First-principles data

MgNbCo2 in Fm-3m / DFT-PBEsol / formation energy per atom -0.07 eV atom⁻¹
monoclinic AuSi4P2 in C2/m / hybrid DFT (HSE06) / near-Fermi-level density of states (DOS, window half-width ≈ 0.2 eV) 0.231 states/eV per atom
tetradymite-type Sb2SeTe2 in R-3m / M05 / calculated lowest direct band-gap energy E_dir 1.093 eV; vs experimental value: band gap 0.34 eV (296 K, optical transmission)
orthorhombic NiO2F in C2221 / DFT (r2SCAN) / Θ_D (elastic) 515.8 K
TaSiC2 in Pmm2 / DFT (LDA) (remark: doubtful: it includes the strain energy of another functional's geometry) / formation energy per atom 0.44 eV atom⁻¹
monoclinic Nb-Ru-Ag compound Nb4Ru5Ag in C2/m / DFT-PBEsol / volume per atom 15.4 Å3/atom
trigonal GaSc3N3As in P3m1 / PET-MAD-S 1.6 (machine-learned potential) / C44 0.61 GPa / ν_H 0.460
ZrSnSi6C4Ge4 in Amm2 / PET-OMAD-S (machine-learned potential) / lowest zone-center optical phonon frequency (negative if imaginary) -44.65 1/cm
Ir8Si in I4/mmm / HSEsol / volume per atom 13.6 Å3/atom
rhombohedral barium aluminum zirconium oxide (BaAl2ZrO6) in R32 / LAK / calculated E_gap 3.53 eV
rhombohedral Y-Fe-Co compound Y2FeCo3 in R-3m / DFT-PBEsol / formation energy per atom -0.18 eV atom⁻¹
wurtzite HgSe / sX-LDA (remark: doubtful: it includes the strain energy of another functional's geometry) / relative energy E_rel (reference: P63/mmc structure) -114.8 meV/atom